Calculated properties

r²SCAN+rVV10 predicts that orthorhombic K2PtAs2 (potassium platinum arsenide) (space group Cmmm, no. 65) has a volume of 27.0 Å³ per atom. DFT-r2SCAN predicts that monoclinic NaSbO2 (space group C2/c, no. 15) has a volume of 15.4 Å³ per atom. DFT-r2SCAN gives orthorhombic NaScGeO4 (space group Pnma, no. 62) a volume of 13.3 Å³ per atom. DFT-r2SCAN gives cubic Ca2MnH6 (calcium manganese hydride) (space group Fm-3m, no. 225) a volume of 9.8 Å³ per atom. DFT-PBEsol gives LaReSi (space group P4/nmm) a volume of 20.8 Å³ per atom. DFT-r2SCAN gives PrPd2Sn (space group Fm-3m) a volume of 20.8 Å³ per atom. rev-vdW-DF2 gives orthorhombic Hf5SbTe4 (space group Amm2, no. 38) a volume of 23.4 Å³ per atom. DFT-PBEsol gives cubic CoTi2S4 (cobalt titanium sulfide) (space group Fd-3m, no. 227) a volume of 16.6 Å³ per atom. r²SCAN+rVV10 predicts that triclinic Hg2SO4 (space group P1, no. 1) has a volume of 16.3 Å³ per atom. Experiment gives Hg2SO4 (P2/c) a volume of 16.61 Å³/atom (diffraction). DFT-r2SCAN gives tetragonal CaRu2Ge2 (calcium ruthenium germanide) (space group I4/mmm, no. 139) a volume of 18.1 Å³ per atom. r²SCAN+rVV10 predicts that orthorhombic Rb2HgSe2 (rubidium mercury selenide) (space group Pbam, no. 55) has a volume of 35.4 Å³ per atom. DFT-r2SCAN predicts that orthorhombic EuWB4 (europium tungsten boride) (space group Cmmm, no. 65) has a volume of 10.9 Å³ per atom.